crystal  symmetry  system  functional  remark  result  experimental value
Sr2NbTiO6  P4/mmm, No. 123  -  DFT-PBE  -  electronic DOS in a window of about ±0.2 eV centered on the Fermi energy 0.201 states/eV per atom  -
Hf2ZrSnO8  P1, No. 1  +0.8% [001] uniaxial strain  vdW-DF-C09  doubtful  electron band mass 1.42 m0  -
HfZr2CrN4  P4mm, No. 99  -  LAK  not the ground state  electronic DOS in a window of about ±0.2 eV centered on the Fermi energy 0.291 states/eV per atom; DOS spin polarization near E_F 16.04 %; largest local spin magnetic moment μ_spin 3.140 Bohr magnetons  -
triclinic CaGe2O5  -  +3% [010] uniaxial strain  DFT-PBE  -  cell volume per atom 12 Å^3/atom  unstrained CaGe2O5 (P-1): volume = 11.35 Å³/atom (diffraction)
Zr3NbTi4Si8  Pmm2  +0.8% biaxial strain in the (001) plane  MACE-MPA-0 (machine-learned potential)  -  cell volume per atom 16 Å^3/atom  -
InGa2As3  Imm2, No. 44  -  MACE-MPA-0 (machine-learned potential)  -  cell volume per atom 26 Å^3/atom  -
SeMoO6  P4/mmm  at 7.5 GPa  PET-MAD-S 1.6 (machine-learned potential)  -  cell volume per atom 12 Å^3/atom  -
PtIr3Ge2Si2  Amm2, No. 38  -  MACE-MPA-0 (machine-learned potential)  -  ΔE_f -0.4 eV/atom  -
TiAl3O6  R3, No. 146  under biaxial strain of +1.5% in the (0001) plane  DFT-PBEsol  -  computed band gap 0.0 eV  -
Si2CGe  Cm, No. 8  under biaxial strain of -1% in the (010) plane  DFT-PBEsol  doubtful: the k-mesh, or the interpolation on it, may be too coarse  electronic DOS in a window of about ±0.2 eV centered on the Fermi energy 0.163 states/eV per atom  -
CuFeOS  P4/nmm, No. 129  -  SCAN  -  electronic DOS in a window of about ±0.2 eV centered on the Fermi energy 0.524 states/eV per atom; DOS spin polarization near E_F -36.36 %; largest local spin magnetic moment μ_spin 3.836 Bohr magnetons  -
MgZn2O3  P6_3mc, No. 186  -  AM05  -  computed direct band gap 1.545 eV  MgZn2O3 (alloy, P63mc): band gap = 3.99 eV (film, optical transmission)
MoPt5  Cm  -  DFT-PBEsol  -  cell volume per atom 15 Å^3/atom  -
elemental sulfur  P3_221, No. 154  under biaxial strain of +1.5% in the (0001) plane  rev-vdW-DF2  -  computed direct band gap 2.006 eV  -
Cs5AuSb2  R-3m, No. 166  -  DFT (r2SCAN)  doubtful: it includes the strain energy of another functional's geometry  ΔE_f -0.6 eV/atom  -
Ge7Si3  R3m, No. 160  under biaxial strain of -3% in the (0001) plane  DFT-PBE  doubtful: the gap is so narrow that the bands may be crossed or inverted  computed direct band gap 0.536 eV  -
AlGaAs2  Pmc2_1, No. 26  -  GFN1-xTB (tight binding)  -  cell volume per atom 23 Å^3/atom  -
CdGeI6  -  ultrathin sheet  r²SCAN+SOC  -  ionization energy 6.0 eV  -
MoSnSi  P3_212, No. 153  under biaxial strain of -3% in the (0001) plane  r²SCAN+D3(BJ)  without LO-TO splitting  highest Γ-point phonon frequency 355 1/cm  -
Mg2Zn3O5  Imm2, No. 44  -1% [100] uniaxial strain  rigid-ion Morse (force field)  -  energy difference ΔE with respect to the unstrained lattice 0.352 meV/atom; uniaxial stress σ (positive in tension) -0.965 GPa  -
Au2CdGeO4  P-3m1, No. 164  with the lattice vectors of Ag2CdGeO4  DFT (LDA)  -  electronic DOS in a window of about ±0.2 eV centered on the Fermi energy 0.482 states/eV per atom  -
CuSbTe2  R3m  -  DFT-PBEsol  -  cell volume per atom 30 Å^3/atom  -
Zn2SnSiO6  R3, No. 146  under biaxial strain of +2% in the (0001) plane  HSE06@PBE  -  computed direct band gap 3.679 eV  -
Ca2Zn3O5  Immm, No. 71  at a pressure of 4 GPa  DFT-PBE  -  computed direct band gap 1.289 eV  -